Simulation summary

At the r2SCAN shifted to the HSE06 gap + SOC level, KBiIn2Cl6 (space group R3) shows a RI (long-wavelength limit) of 2.02, a high-frequency relative permittivity of 4.06, an index of refraction at 589 nm of 2.12, a long-wavelength birefringence of 0.017, a Δn(589 nm) of 0.018 and a Vd of 12. At the r2SCAN shifted to the HSE06 gap level, KZnPuO5 (space group C2/c, No. 15) shows a RI (long-wavelength limit) of 2.18, a high-frequency relative permittivity of 4.75, an index of refraction at 589 nm of 2.35, a long-wavelength birefringence of 0.032, a Δn(589 nm) of 0.077 and an E_onset (direct absorption, α = 1/μm) of 2.91 eV. According to r2SCAN shifted to the HSE06 gap, Ce(IO3)3 (space group P21/c) has a RI (long-wavelength limit) of 1.92, a high-frequency relative permittivity of 3.70, an index of refraction at 589 nm of 1.96, a long-wavelength birefringence of 0.090, a Δn(589 nm) of 0.098 and a Vd of 36. According to r2SCAN shifted to the HSE06 gap + SOC, Sc2Te3 (space group P21/m, No. 11) has a RI (long-wavelength limit) of 3.30, a high-frequency relative permittivity of 10.9, an index of refraction at 589 nm of 3.82, a long-wavelength birefringence of 0.220, a Δn(589 nm) of 0.163 and an E_onset (direct absorption, α = 1/μm) of 1.00 eV. At the r2SCAN+U shifted to the HSE06 gap level, Sr2CrVO6 (space group Fm-3m, No. 225) shows a RI (long-wavelength limit) of 2.57, a high-frequency relative permittivity of 6.60, an index of refraction at 589 nm of 2.98, an E_onset (direct absorption, α = 1/μm) of 2.61 eV, a computed onset energy in excess of the band gap Eg of 0.76 eV and an E_onset (direct absorption, α = 10/μm) of 2.66 eV. According to r2SCAN+rVV10 shifted to the HSE06 gap, CsK2PtO2 (space group Pnnm, No. 58) has a RI (long-wavelength limit) of 1.95, a high-frequency relative permittivity of 3.79, an index of refraction at 589 nm of 1.93, a long-wavelength birefringence of 0.094, a Δn(589 nm) of 0.145 and an E_onset (direct absorption, α = 1/μm) of 1.70 eV. According to r2SCAN+rVV10 shifted to the HSE06 gap, GdCl3 (space group Cmcm) has a RI (long-wavelength limit) of 1.91, a high-frequency relative permittivity of 3.66, an index of refraction at 589 nm of 1.95, a long-wavelength birefringence of 0.088, a Δn(589 nm) of 0.095 and a Vd of 38. In experiments on Tl2SiF6 (Fm-3m), the refractive index is 1.546 (powder, at 589 nm, grain immersion in white light). According to r2SCAN shifted to the HSE06 gap, Tl2SiF6 (space group Fm-3m) has a RI (long-wavelength limit) of 1.64, a high-frequency relative permittivity of 2.69, an index of refraction at 589 nm of 1.66, a Vd of 41, an E_onset (direct absorption, α = 1/μm) of 6.12 eV and a computed onset energy in excess of the band gap Eg of 0.00 eV. At the r2SCAN shifted to the HSE06 gap level, Li2Pb2CuB4O10 (space group C2/c) shows a RI (long-wavelength limit) of 1.77, a high-frequency relative permittivity of 3.15, an index of refraction at 589 nm of 1.80, a long-wavelength birefringence of 0.064, a Δn(589 nm) of 0.068 and a Vd of 42. At the r2SCAN+rVV10 shifted to the HSE06 gap level, Cs2AcBiSe4 (space group P2/m, No. 10) shows a RI (long-wavelength limit) of 2.53, a high-frequency relative permittivity of 6.39, an index of refraction at 589 nm of 2.80, a long-wavelength birefringence of 0.183, a Δn(589 nm) of 0.316 and an E_onset (direct absorption, α = 1/μm) of 2.66 eV. At the r2SCAN+rVV10 shifted to the HSE06 gap level, C9H9BrN2O4 (space group P-1) shows a RI (long-wavelength limit) of 1.76, a high-frequency relative permittivity of 3.10, an index of refraction at 589 nm of 1.81, a long-wavelength birefringence of 0.500, a Δn(589 nm) of 0.565 and a Vd of 19. According to r2SCAN shifted to the HSE06 gap, weberite-type La3TaO7 (space group Cmcm) has a RI (long-wavelength limit) of 2.03, a high-frequency relative permittivity of 4.12, an index of refraction at 589 nm of 2.07, a long-wavelength birefringence of 0.025, a Δn(589 nm) of 0.028 and a Vd of 37. According to r2SCAN shifted to the HSE06 gap, BaCN2 (space group Pnma, No. 62) has a RI (long-wavelength limit) of 1.82, a high-frequency relative permittivity of 3.30, an index of refraction at 589 nm of 1.86, a long-wavelength birefringence of 0.412, a Δn(589 nm) of 0.453 and a Vd of 29. According to r2SCAN+U+rVV10 shifted to the HSE06 gap, Rb2LiVI6 (space group C2/m) has a RI (long-wavelength limit) of 2.10, a high-frequency relative permittivity of 4.40, an index of refraction at 589 nm of 2.42, a long-wavelength birefringence of 0.045, a Δn(589 nm) of 0.110 and an E_onset (direct absorption, α = 1/μm) of 1.91 eV. According to r2SCAN shifted to the HSE06 gap, Ba2HCl2F (space group P4/nmm) has a RI (long-wavelength limit) of 1.76, a high-frequency relative permittivity of 3.09, an index of refraction at 589 nm of 1.79, a long-wavelength birefringence of 0.007, a Δn(589 nm) of 0.007 and a Vd of 40. According to r2SCAN+rVV10 shifted to the HSE06 gap, K2NpO2Br4 (space group C2/m, No. 12) has a RI (long-wavelength limit) of 1.80, a high-frequency relative permittivity of 3.24, an index of refraction at 589 nm of 1.85, a long-wavelength birefringence of 0.102, a Δn(589 nm) of 0.152 and a Vd of 18. According to r2SCAN+rVV10 shifted to the HSE06 gap, C14H14Cl2Sn (space group C2/c, No. 15) has a RI (long-wavelength limit) of 1.87, a high-frequency relative permittivity of 3.49, an index of refraction at 589 nm of 1.94, a long-wavelength birefringence of 0.165, a Δn(589 nm) of 0.226 and a Vd of 16. According to r2SCAN shifted to the HSE06 gap, Li8As2Se (space group Immm, No. 71) has a RI (long-wavelength limit) of 2.52, a high-frequency relative permittivity of 6.34, an index of refraction at 589 nm of 2.75, a long-wavelength birefringence of 0.073, a Δn(589 nm) of 0.130 and an E_onset (direct absorption, α = 1/μm) of 2.55 eV. At the r2SCAN+rVV10 shifted to the HSE06 gap level, CsGaSe3 (space group P21/c) shows a RI (long-wavelength limit) of 2.22, a high-frequency relative permittivity of 4.95, an index of refraction at 589 nm of 2.35, a long-wavelength birefringence of 0.214, a Δn(589 nm) of 0.254 and a Vd of 12. According to r2SCAN+rVV10 shifted to the HSE06 gap, AgAlTeS (space group I212121, No. 24) has a RI (long-wavelength limit) of 2.54, a high-frequency relative permittivity of 6.43, an index of refraction at 589 nm of 2.74, a long-wavelength birefringence of 0.063, a Δn(589 nm) of 0.049 and an E_onset (direct absorption, α = 1/μm) of 2.38 eV. According to r2SCAN shifted to the HSE06 gap, 2H-CuInO2 (space group P63/mmc) has a RI (long-wavelength limit) of 2.07, a high-frequency relative permittivity of 4.29, an index of refraction at 589 nm of 2.15, a long-wavelength birefringence of 0.157, a Δn(589 nm) of 0.195 and an E_onset (direct absorption, α = 1/μm) of 3.14 eV. At the r2SCAN shifted to the HSE06 gap level, Ba3LaV3O12 (space group Cm, No. 8) shows a RI (long-wavelength limit) of 1.98, a high-frequency relative permittivity of 3.93, an index of refraction at 589 nm of 2.03, a long-wavelength birefringence of 0.035, a Δn(589 nm) of 0.038 and a Vd of 31. According to r2SCAN shifted to the HSE06 gap, CuZn(SeO3)2 (space group P21/c, No. 14) has a RI (long-wavelength limit) of 2.02, a high-frequency relative permittivity of 4.07, an index of refraction at 589 nm of 2.07, a long-wavelength birefringence of 0.126, a Δn(589 nm) of 0.131 and a Vd of 25. According to r2SCAN+rVV10 shifted to the HSE06 gap, TlPbBiS3 (space group P21/m, No. 11) has a RI (long-wavelength limit) of 3.58, a high-frequency relative permittivity of 12.8, an index of refraction at 589 nm of 4.37, a long-wavelength birefringence of 0.091, a Δn(589 nm) of 0.333 and an E_onset (direct absorption, α = 1/μm) of 1.20 eV.